Simulation summary

tetragonal MgScAuPt (space group No. 99) (lattice fixed to that of MgScIrPt) was studied in PBEsol, where its ρph(300 K) in the ab plane equals 12.54 μΩ·cm, its phonon resistivity ρph parallel to c at room temperature equals 11.96 μΩ·cm, its λe-ph equals 0.429 and its electronic mean free path ℓ at room temperature equals 8.426 nm.
Within PBEsol, La2Pd2Ge (space group Immm) is found to have a density of states within about 0.2 eV of the Fermi energy of 0.385 states/eV per atom, a Voigt–Reuss–Hill shear modulus of 29.99 GPa, a VRH Young's modulus of 81.29 GPa, a direction-averaged ρλ of 31.33 10⁻¹⁶ Ω m², a Poisson's ratio (Voigt–Reuss–Hill average) of 0.355 and a longitudinal sound velocity vl (polycrystalline) of 3.954 km/s.
hexagonal BP (space group No. 187) (-3% [1-100] uniaxial strain) was studied in r²SCAN+rVV10, where its strain energy equals 18.32 meV/atom and its applied uniaxial stress (σ > 0 for tension) equals -11.99 GPa.
Within PET-OMat-S (machine-learned potential), rhombohedral Hf2Mn3Ga (space group No. 166) is found to have an elastic constant C44 of 68.81 GPa, a Poisson's ratio (Voigt–Reuss–Hill average) of 0.307, a longitudinal sound velocity vl (polycrystalline) of 4.662 km/s, a speed of sound (shear waves, polycrystal) of 2.460 km/s and an elastic Debye temperature θD of 335.2 K.
As measured, unstrained SnS (Pnma) has a volume of 24.54 Å³/atom (diffraction). orthorhombic SnS (space group No. 62) (+2.4% [001] uniaxial strain) was studied in optB86b-vdW, where its mean atomic volume equals 24.5 Å^3/atom.
Within PBEsol, BaMgZnGa2 (space group I-4m2) (+2% uniaxial strain along [110]) is found to have a mean atomic volume of 23.2 Å^3/atom.
Within PBEsol, hexagonal Ru2Pt (space group No. 194) is found to have a density of states within about 0.2 eV of the Fermi energy of 1.144 states/eV per atom, an unscreened plasma energy averaged over polarisation directions of 7.142 eV, an intraband plasma energy for polarisation parallel to the basal plane of 7.452 eV, a c-axis unscreened plasma energy of 6.475 eV, a direction-averaged ρλ of 5.078 10⁻¹⁶ Ω m² and a basal-plane resistivity scaling figure of merit (ρ0λ) of 4.907 10⁻¹⁶ Ω m².
GaB3As3P (space group P3m1) was studied in PBEsol, where its lowest Γ-point phonon frequency excluding acoustic modes (imaginary reported as negative) equals 65.42 cm^-1.
Within MACE-MPA-0 (machine-learned potential), tetragonal Au2HgSiTe4 (space group No. 121) is found to have an enthalpy of formation of -0.10 eV atom⁻¹.
Within PBEsol, tetragonal Fr2RhF5 (space group No. 123) (under biaxial strain of -1% in the (001) plane) is found to have a net magnetic moment μ of 0.02 μ_B/atom.
Li2SiSSe2 (space group Cmc21) was studied in PBEsol, where its static k value equals 7.9.
Within HSE06, tetragonal SrCuPb (space group No. 109) is found to have a computed E_gap of 0.00 eV.
B2 TiCo (space group No. 221) was studied in HSE06, where its density of states within about 0.2 eV of the Fermi energy equals 0.300 states/eV per atom, its spin polarisation in the vicinity of the Fermi level equals 62.13 % and its largest local magnetic moment (spin contribution) equals 1.679 Bohr magnetons.
hexagonal WNi2 (space group No. 191) was studied in LDA, where its enthalpy of formation equals -0.09 eV atom⁻¹.
Measurements on CuInSe2 (I-42d) find a band gap of 1.0 eV. Within r²SCAN0, α-CuInSe2 is found to have a computed E_gap of 1.76 eV.
Within MACE-MPA-0+D3(BJ) (machine-learned potential), rhombohedral HfTeHBr (space group No. 160) is found to have a lowest Γ-point phonon frequency excluding acoustic modes (imaginary reported as negative) of 104.9 cm^-1.
Within HSE06, rhombohedral TlNO3 (space group No. 160) is found to have a computed E_gap of 4.95 eV.
Within HSE06, BaLaTeS (space group C2/m) is found to have a mean atomic volume of 32.8 Å^3/atom.
monoclinic Rb4AuICl2 (space group No. 10) was studied in SOGGA, where its hole conductivity effective mass (directional harmonic mean) equals 1.914 m₀.
trigonal CsScGeBr6 (space group No. 149) ([11-20]–[0001] shear strain: +4.5%) was studied in r2SCAN, where its average nearest-neighbor distance equals 2.777 angstrom, its shortest Br–X distance (X in the first shell) equals 2.657 angstrom and its maximum first-shell bond length around bromine equals 2.801 angstrom.
Within PBEsol, cubic CrCo3 (space group No. 221) is found to have a mean atomic volume of 10.1 Å^3/atom.
orthorhombic Hf2Ti2CN3 (space group No. 47) was studied in PET-MAD-S 1.6 (machine-learned potential), where its mean atomic volume equals 10.9 Å^3/atom.
Within HSE06, rhombohedral Zn4HgSTe4 (space group No. 160) is found to have a mean atomic volume of 28.3 Å^3/atom.
Within HSE03, ZrHfNbN3 (space group P3m1) (-2.25% biaxial strain in the (0001) plane) is found to have a mean atomic volume of 11.1 Å^3/atom.